Simulation summary

r²SCAN run on BaNa2RbH5 (Amm2, no. 38) finished: calculated band gap = 2.64 eV
Quantum ESPRESSO (PBE) run on 5 um, 1.8E16/cm3 doped 3C-AlGaN2 drift region finished: breakdown voltage = 849 V, peak field at breakdown = 2.63 MV/cm, log10 of the tunnelling current at breakdown = -5.58 A/cm², holes' ionisation threshold = 3.75 eV
VASP (PBEsol, Makov-Payne) run on 3-fold coordinated VO with neighboring Sn and Sc in HfO2 for Δμ(O) = −2 eV finished: depth of the first electron = 1.56 eV, relaxation energy of the first electron = 1.37 eV, optical depth of the first electron = 2.92 eV, binding energy = 1.33 eV
r2SCAN+rVV10 run on ThN2H2 (P-3m1, no. 164) finished: formation energy = -1.02 eV per atom
r2SCAN+rVV10 run on CaThIr (F-43m) finished: magnetic moment = 0.00 μB per atom
VASP (PBEsol) run on phosphorus-doped CuGaSe2 with a dopant concentration of 10^19 cm⁻³, grown at 850 °C and a hydrogen partial pressure of 10^0 bar with anion and copper shares of 0.1 and 1 respectively finished: acceptor level = 0.0408 eV, supersaturation = -0.258 eV
r²SCAN run on AlGa2Mg3B6 (P3m1, no. 156) finished: magnetic moment = 0.00 μB per atom
r²SCAN run on Rh2La2Li (P4/mbm, no. 127) finished: volume = 23.0 Å³ per atom
r²SCAN run on SrB4O7 (Pmn21, no. 31) finished: volume = 8.4 Å³ per atom; vs lab value: volume = 8.42 Å³/atom (diffraction)
Our DFT code (PBEsol) run on Si: the Si(001) surface with 1 C, 2 Cl and 1 Si added, structure 782f68 finished: energy from the start = -2.09 eV
GGA-PBE run on ThCr2Si2-type Rh2BaAs2 (I4/mmm, no. 139) finished: magnetic moment = 0.00 μB per atom
GGA-PBE run on RuLaSi (P4/nmm, no. 129) finished: density = 6.85 g/cm³, energy above competing phases = -42 meV/atom, cohesive energy = 5.97 eV/atom, states at Fermi level = 0.76 per eV per atom
r²SCAN run on GeSi6C7 (Cmc21) finished: magnetic moment = 0.00 μB per atom
VASP (PBEsol) run on Be-doped GaSb (10^18.33 cm⁻³) grown at 500 °C with an anion share of 0.8 (remark: in holes, at the solubility limit) finished: log10 of the doping limit per cm³ = 20.32
r2SCAN+rVV10 run on Ga2Zr2CsTe2 (I4/mmm, no. 139) finished: volume = 26.0 Å³ per atom
r²SCAN run on NiK2F6 (Fm-3m, no. 225), spin polarisation off finished: density = 3.21 g/cm³, cohesive energy = 3.79 eV/atom
GGA-PBE run on Ag2BaSi2 (I4/mmm, no. 139) finished: density = 6.18 g/cm³, energy above competing phases = 6 meV/atom, cohesive energy = 3.48 eV/atom, states at Fermi level = 0.37 per eV per atom
Our DFT code (PBEsol) run on Al2O3: α-Al2O3 with 3 H added, in charge state +1, structure 0541cd finished: energy from the start = -2.50 eV
HSE run on chalcopyrite-type CuPN2 finished: volume = 9.6 Å³ per atom
a calculation of effective masses (r2SCAN on HSE06+D3's structure, without spin-orbit coupling) run on PbAsO3Cl (R-3, no. 148) finished: hole mass in the lightest direction = 1.61 mₑ, hole mass in the heaviest direction = 2.50 mₑ, holes' distance to the next band at their edge = 0.51 eV, electrons' least distance to the next band, among the states near their edge = 1.06 eV, holes' least distance to the next band, among the states near their edge = 0.26 eV
GGA-PBEsol run on Ce4H7N7 (P1, no. 1) finished: formation energy = -0.88 eV per atom
DD-r2SCANH with spin-orbit coupling run on rhombohedral AlLaO3 (R-3c, no. 167) finished: calculated band gap = 6.22 eV; vs lab value: band gap = 5.6 eV (single crystal, optical measurement)
HSE06 with PBE spin-orbit shift and PBE potential alignment run on cation-first In2PAs/AlGaSb2 interface with AlGaSb2 under −1% strain (remark: positive if it keeps its carrier in the second material) finished: valence band offset = 0.525 eV, conduction band offset = -0.728 eV
r²SCAN run on Na4V2O7 (C2/c) finished: magnetic moment = 0.00 μB per atom
r2SCAN+U, scaled to measurement run on VZnLiO4 (R3, no. 146) finished: energy of Mn²⁺'s emission from r2SCAN+U = 2.17 eV
r2SCAN+rVV10 run on Hg5P2Cl4 (P21, no. 4) finished: calculated band gap = 2.35 eV
GGA-PBE run on RuBaSi (P4/nmm, no. 129) finished: magnetic moment = 0.00 μB per atom
r²SCAN run on Pt2Ir2OsNi3 (P4/nmm, no. 129) (remark: the magnetic order is undecided) finished: magnetic moment = 0.41 μB per atom
Our DFT code (LDA) run on H in Cu with 500 ppm Sc at 280 °C finished: migration barrier = 0.406 eV, trap's binding energy = 0.0865 eV, log10 of the apparent D in m²/s = -9.983
HSE (32% exact exchange) run on germanium defect in Al36Ga10B2N48 finished: energy over the unstrained binaries = 77 meV per cation
r2SCAN+rVV10 run on Li2NH (Pnma) finished: volume = 8.1 Å³ per atom
r²SCAN run on Hg2RhU2 (I4/mmm, no. 139) finished: density = 14.41 g/cm³, energy above competing phases = 145 meV/atom, cohesive energy = 3.65 eV/atom, states at Fermi level = 1.07 per eV per atom